First-principles data

Ba2HfMnO6 (P4/mmm)
functional: HSEsol
remark: not the ground state
calculated energy band gap: 0.00 eV

LaYH2O4 (Pm)
functional: HSE06
calculated energy band gap: 5.52 eV

B6NP2As3 (P3m1)
functional: r2SCAN
density of states N(E) averaged over approximately EF ± 0.4 eV: 0.027 states/eV per atom

Cs4LiAgV2O8 (Cm), ε_[100] = -1.5%, uniaxial
functional: MACE-MPA-0 (machine-learned potential)
strain energy per atom: 0.230 meV per atom
uniaxial stress (+ tensile, − compressive): -0.239 GPa

TiAgAl2 (R3m)
functional: PET-OMat-S (machine-learned potential)
lowest zone-center optical phonon frequency (negative if imaginary): 70.32 cm^-1

Hf3TiN4 (P21/m), +2.4% biaxial strain in the (100) plane
functional: PET-OMat-S (machine-learned potential)
strain energy per atom: 18.59 meV per atom
half-trace of the in-plane stress tensor (compression negative): 10.71 GPa

InP
functional: MACE-MPA-0 (machine-learned potential)
remark: without LO-TO splitting
highest Γ-point phonon frequency: 282 cm^-1
experiment: highest zone-centre phonon 308.2 cm⁻¹ (zincblende, 4.2 K, quoted from earlier work)

B11 ZrAg (P4/nmm)
functional: r2SCAN
density of states N(E) averaged over approximately EF ± 0.2 eV: 0.543 states/eV per atom
average electron speed at the Fermi level: 4.847 10⁵ m/s